Compound  Space group  Functional  Remark  Result  experimental value
RhSi₃SbAs₂  Cm, monoclinic  HSE06  -  theoretical smallest valence-to-conduction band separation at the same k-point 1.23 eV  -
AlVO4  C2/m  HSE06  -  theoretical smallest valence-to-conduction band separation at the same k-point 3.91 eV  -
Ti₅B₄N₃  P3̄m1, trigonal  r²SCAN  -  D_calc 4.99 g cm⁻³; energy of cohesion 6.71 eV per atom; total DOS at the Fermi energy 0.37 per eV per atom  -
MgLi₆O₄  P4₂/nmc, tetragonal  r²SCAN  -  formation enthalpy -2.14 eV per atom  -
Tb₃PbLiTe₃  Pm3̄m, cubic  HSE06  4f levels left out  theoretical band gap 0.00 eV  -
Te₄IBr  C2/m, monoclinic  rev-vdW-DF2  -  net spin moment 0.00 μB per atom  -
cesium tin iodide  Pmmm, orthorhombic  r²SCAN  -  cell volume per atom 47.1 Å^3/atom  CsSnI3 (Pnma): volume = 43.59 Å³/atom (300 K, diffraction)
platinum dioxide  Pbcn, orthorhombic  r²SCAN  -  D_calc 11.72 g cm⁻³; energy of cohesion 4.38 eV per atom  PtO2 (P-3m1): density = 10.2 g/cm³
lithium sulfide  Pnma, orthorhombic  HSE06  -  theoretical band gap 4.92 eV  -
Pt₃Ba₄Si  Amm2, orthorhombic  r²SCAN  -  logarithmic average phonon frequency ω_log in r2SCAN 6.5 meV; intrinsic London penetration depth calculated with r²SCAN 93 nm; ξ0 (clean limit, r2SCAN) 370 nm; twice the first moment of the Eliashberg function α²F(ω) 67 meV²  -
HgTe₂O₅  P2₁, monoclinic  r²SCAN+rVV10  -  net spin moment 0.00 μB per atom  -
CsLuS2  P63/mmc  r²SCAN+rVV10  -  frequency of the lowest-lying optical mode 37 cm^-1; highest vibrational frequency 297 cm^-1  -
Ti₂CuLiO₃  P4/mmm, tetragonal  r²SCAN  -  formation enthalpy -2.18 eV per atom  -
Cs₂Te₂S  P2₁, monoclinic  r²SCAN+rVV10  -  formation enthalpy -0.96 eV per atom  -
Sn₃GaAu₄Sb  R3m, rhombohedral  PBEsol  -  net spin moment 0.00 μB per atom  -
Bi₄Pd₅Dy₄  P4̄3m, cubic  r²SCAN  4f moments left out  net spin moment 0.00 μB per atom  -